formula; symmetry; system; measured; theory; mean atomic volume [Å³ per atom]
strontium hexaboride; Pm3̄m, no. 221; -; -; PBE; 10.6
Ba₉P₄Br₆; C2/m, no. 12; -; -; r2SCAN; 39.6
K2Ag2HfTe4; C222; -; -; r²SCAN+rVV10; 33.0
La₂CeAu₃Te₃; P6̄2m, no. 189; -; -; PBE; 28.9
Na₂ReO₄Cl; P4̄, no. 81; -; -; r2SCAN; 22.1
lithium borohydride; F4̄3m, no. 216; -; -; r²SCAN+D4; 7.7
iron(III) fluoride; I4/mmm, no. 139; -; FeF3 (R-3c): volume = 12.98 Å³/atom (diffraction); r²SCAN+U; 13.6
Dy₃TiBi₅; P6₃/mcm, no. 193; -; -; r²SCAN+rVV10; 26.7
LiAgCoF₆; P4₂nm, no. 102; -; -; r²SCANh; 11.8
SmMoO₄Cl; C2/m, no. 12; -; -; HSE06; 18.1
Sc₂CuSi₂; P4/mbm, no. 127; -; -; r2SCAN; 16.6
RhTa₂S₆; C2/m, no. 12; -; -; rev-vdW-DF2; 19.1
LuCo2; I41/amd; -; LuCo2 (Fd-3m): volume = 15.06 Å³/atom (diffraction); r2SCAN; 14.7
Ti₃MoB₆; Amm2, no. 38; -; -; r2SCAN; 9.2
bismuth chromite; Pnma, no. 62; -; BiCrO3 (C2/c): volume = 11.77 Å³/atom (80 K, diffraction); r2SCAN; 11.6
Cs₂Sn₂O₃; I2₁3, no. 199; -; Cs2Sn2O3 (Pnma): volume = 26.63 Å³/atom (diffraction); r²SCAN+rVV10; 25.2
NbVO4; Pna21; -; -; r²SCAN+rVV10; 10.8
KAgMnO₃; P2₁/m, no. 11; -; -; r²SCAN+U; 15.7
Hf₃Mo₂N₃; I4/mmm, no. 139; spin polarization neglected; -; r2SCAN; 12.8
Fe₃MoO₆; P2₁, no. 4; -; -; r²SCAN+U; 11.2
BaAl₂Ge₄; I4/mmm, no. 139; -; -; r2SCAN; 24.8
Pt₂SnSe₆; P3̄1m, no. 162; -; -; r²SCAN+rVV10; 24.1
SmMgIn; P6̄2m, no. 189; -; volume = 26.23 Å³/atom (diffraction); r2SCAN; 26.4
Na₂BiAs; P2₁/c, no. 14; -; -; r²SCAN+rVV10; 27.2
NaLi₅F₆; C2/m, no. 12; -; -; HSE06; 8.9
BaHF3; Pna21; -; -; PBE; 16.6
Sc₂Nb₂C₃S; P6₃/mmc, no. 194; -; -; r2SCAN; 12.9
Mn3FeO8; Cmmm; -; -; r²SCAN+U; 9.4
Ca₃Ho₄O₉; C2/m, no. 12; -; -; r2SCAN; 13.9
LiSrP; P6̄m2, no. 187; -; -; LAK; 22.7
W₂FeCoSi₂; Ama2, no. 40; spin polarization neglected; -; r2SCAN; 12.0
K₂BaHfO₄; P2/c, no. 13; -; -; r2SCAN; 17.3